Formula & Space group & System & Functional & Remark & Result & observed \\
\hline
β-Si3N4 & P63/m & +2% biaxial strain in the (0001) plane & RPBE & doubtful & directional harmonic mean hole mass ⟨1/mh*⟩⁻¹ 1.225 m_0 & - \\
Co8NbTi3 & R3m, rhombohedral & - & revPBE & - & density of states within about 0.4 eV of the Fermi energy 1.404 states/eV per atom & - \\
YSc3O6 & R3 & +0.8% uniaxial strain along [0001] & DFT (PBEsol) & - & electron effective mass m* 1.58 m_0 & - \\
LiBa3Ru2O9 & P63/mmc & - & DFT (PBE) & not the ground state & atomic volume 14 Å³/atom & volume = 13.65 Å³/atom (293 K, diffraction) \\
MgTe3Zn2 & P3m1, trigonal & +1.6% (11-20) biaxial strain & DFT (PBEsol) & - & atomic volume 30 Å³/atom & - \\
ScBP2 & Amm2 & at 12 GPa & DFT (PBEsol) & - & cell parameter a 16.65 Å; b lattice parameter 5.096 Å; length of lattice vector c 5.134 Å; mass density 3.590 g/cc; mean nearest-neighbor separation 2.011 Å; d_min(B–first shell) 1.812 Å & - \\
Cd2MgS4Zn & P3m1, trigonal & ordering with P3m1 symmetry, 10% of pairs unlike & rSCAN & - & theoretical energy band gap 1.9 eV & - \\
InAlSb2 & R3m & -2% uniaxial strain along [0001] & DFT (PBE) & without LO-TO splitting & highest phonon wavenumber at q = 0 (without LO–TO splitting) 305 1/cm & - \\
NPY2 & R-3m, rhombohedral & - & DFT-LDA & - & density of states within about 0.2 eV of the Fermi energy 0.137 states/eV per atom & - \\
Al3AsP2 & I-4m2, tetragonal & - & PET-OMAD-S (machine-learned potential) & - & E_f -0.5 eV/atom & - \\
AsCd2Cl & P3m1, trigonal & - & PBE+D3(BJ) & - & min. optical phonon freq. at Γ (imag. as negative) 27.62 1/cm & - \\
C4Hf3Nb & R-3m, rhombohedral & - & MACE-MPA-0 (machine-learned potential) & - & compression modulus 292 GPa & - \\
Co4Ge4SrZr & C2/m, monoclinic & - & DFT (PBEsol) & - & d_min(Ge–first shell) 2.262 Å; longest Ge–X distance (X = first-shell neighbor) 2.571 Å & - \\
Co3PdPt3Zn & P4mm, tetragonal & - & MACE-MPA-0 (machine-learned potential) & - & min. optical phonon freq. at Γ (imag. as negative) 55.15 1/cm & - \\
wurtzite AlN & P63mc & - & DFT-LDA & - & static εr 8 & static permittivity = 8.9 (at 1 GHz) \\
Hg3Mn & P4/mmm, tetragonal & - & DFT (PBE) & - & density of states within about 0.4 eV of the Fermi energy 0.461 states/eV per atom; maximum spin magnetic moment on a single atom 4.503 Bohr magnetons & - \\